Calculated properties

## SnPt3SSe7 (space group No. 156)
PBE+D3(BJ) results
cell volume per atom: 20.9 Å³/atom

## defect chalcopyrite MnGa2S4, spins antiparallel between neighbouring (001) planes
PBEsol results
cell volume per atom: 21.2 Å³/atom
measured: MnGa2S4 (C2/c): volume = 20.77 Å³/atom (diffraction)

## Sb2Al3As5 (space group No. 160)
LDA results
cell volume per atom: 25.5 Å³/atom

## CoNi2GeSi2 (space group No. 6), (001) in-plane biaxial strain of +1.5%
PBEsol results
cell volume per atom: 11.8 Å³/atom

## KI (space group Fm-3m)
r²SCAN results
cell volume per atom: 44.2 Å³/atom
measured: volume = 44.09 Å³/atom (diffraction)

## La2RuScO6 (space group No. 225)
SevenNet-l3i5 (machine-learned potential) results
cell volume per atom: 13.1 Å³/atom

## PtSe (space group No. 131)
PBEsol results
cell volume per atom: 21.3 Å³/atom

## SiTi (space group Fm-3m), -1% biaxial strain in the (001) plane
PBE results
cell volume per atom: 16.3 Å³/atom

## wurtzite CdS, (0001) in-plane biaxial strain of -0.8%
PBE results
cell volume per atom: 25.9 Å³/atom
measured: unstrained CdS (P63mc): volume = 25.12 Å³/atom (diffraction)

## W3MoS3Se5 (space group No. 156), (0001) in-plane biaxial strain of -1.2%
CHGNet 0.3.0+D3(BJ) (machine-learned potential) results
cell volume per atom: 18.7 Å³/atom

## PbZrO3 (space group No. 221), at p = 5 GPa
LDA results
cell volume per atom: 13.5 Å³/atom
measured: PbZrO3 (Pbam) at ambient pressure: volume = 14.27 Å³/atom (100 K, diffraction)

## InBN2 (space group No. 160), at p = 10 GPa
PBEsol results
cell volume per atom: 9.8 Å³/atom

## BaSrHf2O6 (space group Pmm2)
PBE results
cell volume per atom: 14.6 Å³/atom

## TiCo (space group No. 129)
r2SCAN+rVV10 results
cell volume per atom: 13.6 Å³/atom

## Zn3PBi (space group No. 25), (001) in-plane biaxial strain of +0.8%
MACE-MPA-0 (machine-learned potential) results
cell volume per atom: 22.8 Å³/atom

## IrCu6Al (space group No. 166)
LDA results
cell volume per atom: 11.8 Å³/atom